Crystal, Space group, Case, Method, Remark, Result, experiment
B2 YRh, No. 221, -2.25% uniaxial strain along [001], PET-OMAD-S (machine-learned potential), -, V/N 19.2 Å³/atom, unstrained YRh (Pm-3m): volume = 19.77 Å³/atom (diffraction)
SnSi3Ge4, P-4m2, +1.6% uniaxial strain along [001], PET-MAD-S 1.6 (machine-learned potential), -, min. optical phonon freq. at Γ (imag. as negative) 63.41 cm-1, -
Mn3AlC, No. 221, spins ferromagnetic, DFT-LDA, -, N(E) within ~0.4 eV of EF 0.899 states/eV per atom; spin polarization near the Fermi level -31.22 %; max. atomic spin moment ms 1.606 μB, "Mn3AlC (perovskite type, Pm-3m): ordered moment = 1.25 μB (for Mn)"
Ta2NbC3, No. 12, +0.8% uniaxial strain along [001], GGA-PBE, -, length of lattice vector a 16.43 Å; b 3.159 Å; c 5.528 Å; ρ 12.06 g/cm3; mean nearest-neighbour distance 2.235 Å; minimum distance from Ta to its nearest neighbors 2.229 Å, -
HfSnO4, No. 141, -, HSE03, -, calculated direct band gap 3.925 eV, -
FeAlO3, No. 155, -, DFT-LDA, doubtful: it includes the strain energy of another functional's geometry, formation energy from the elements -2.42 eV per atom, -
ordered Hf0.5Zr0.5O2, No. 7, -, r2SCAN meta-GGA, doubtful: it includes the strain energy of another functional's geometry, formation energy from the elements -3.86 eV per atom, -
Cd2PCl, R3m, -, PBE+D3(BJ), -, B0 33 GPa, -
ordered SnSe0.5S0.5, No. 26, -, rev-vdW-DF2, -, ρ 5.560 g/cm3; mean nearest-neighbour distance 2.695 Å; length of lattice vector a 4.106 Å; b 4.420 Å; c 11.47 Å; avg. NN distance at the Sn site (3 neighbors) 2.745 Å, -
YLuO3, P3m1, "+2.4% uniaxial strain along [0001], other dimensions held", r2SCAN meta-GGA, -, strain energy 4.072 meV atom⁻¹; uniaxial stress (tension positive) 4.408 GPa, -
ordered Si0.5Ge2.5P4, No. 6, -, SevenNet-0 (machine-learned potential), without LO-TO splitting, highest Γ-point phonon frequency 458 cm-1, -
Na2CdSe2O6, No. 166, -, GGA-PBE, -, formation energy from the elements -1.20 eV per atom, -
SrCuP, No. 194, -, vdW-DF2, -, V/N 22.6 Å³/atom, -
ZrMoN2, No. 187, at 10 GPa, r2SCAN meta-GGA, -, calculated band gap 0.00 eV, -
ordered In0.5Ga0.5N, No. 115, +2% uniaxial strain along [110], PET-OMAD-S (machine-learned potential), -, strain energy 2.001 meV atom⁻¹; uniaxial stress (tension positive) 2.445 GPa, -
CaPd2, No. 227, on the lattice of CaAl2, GGA-PBEsol, -, N(E) within ~0.2 eV of EF 0.592 states/eV per atom, -
NaLaS2, R-3m, on the lattice of NaLuS2, revPBE, -, electron effective mass 0.53 m_e, -
zirconium silicon sulfide, No. 129, -2.4% biaxial strain in the (001) plane, GGA-PBE, -, V/N 16.7 Å³/atom, unstrained ZrSiS (P4/nmm): volume = 16.86 Å³/atom (diffraction)
petedunnite (CaZnSi2O6), C2/c, +1.5% shear strain between [100] and [010], r2SCAN meta-GGA, -, calculated direct band gap 5.067 eV, -
TiPdSi4, Amm2, -, r2SCAN meta-GGA, -, N(E) within ~0.2 eV of EF 0.553 states/eV per atom, -
NbMnCoAl, No. 216, -, GGA-PBEsol, -, length of lattice vector a 5.888 Å; ρ 7.606 g/cm3; mean nearest-neighbour distance 2.550 Å; minimum distance from Co to its nearest neighbors 2.550 Å; maximum first-shell bond length around cobalt 2.550 Å, -
SrLaCuO4, No. 65, -0.8% biaxial strain in the (001) plane, r2SCAN meta-GGA, -, V/N 13.1 Å³/atom, -
AgAuCu2Sn4, No. 156, -, GGA-PBE, -, V/N 21.6 Å³/atom, -
MnFe2CoB2, No. 8, +0.8% biaxial strain in the (001) plane, GGA-PBE, -, V/N 8.9 Å³/atom, -
ordered Hf0.5Ti0.5O2, No. 119, +1.5% shear strain between [110] and [001], GGA-PBE, "doubtful: the cells may differ in a second way, such as a distortion that only some of them made, so their differences needn't come from the stated change", calculated direct band gap 2.810 eV, -
GeSi7C8, R3m, -, rSCAN, -, electron effective mass 0.46 m_e, -
CuPt-ordered In0.5Ga0.5As, -, +2% biaxial strain in the (0001) plane, GGA-PBEsol, -, strain along the (0001) plane normal -1.125 %, -
Ni3Zn3GaSb, No. 38, at 4 GPa, GGA-PBEsol, -, N(E) within ~0.2 eV of EF 0.394 states/eV per atom, -
rhombohedral BiAlO3, R3c, -2% biaxial strain in the (0001) plane, GGA-PBE, -, V/N 11.1 Å³/atom, -
CsAgF3, No. 140, -3.6% biaxial strain in the (100) plane, GGA-PBEsol, -, V/N 16.7 Å³/atom, unstrained CsAgF3 (I4/mcm): volume = 17.94 Å³/atom (diffraction)
Fe4PtNi3, No. 12, -1% biaxial strain in the (001) plane, GGA-PBEsol, -, V/N 11.3 Å³/atom, -
InVC2, No. 160, -, PET-OMat-S (machine-learned potential), without LO-TO splitting, highest Γ-point phonon frequency 812 cm-1, -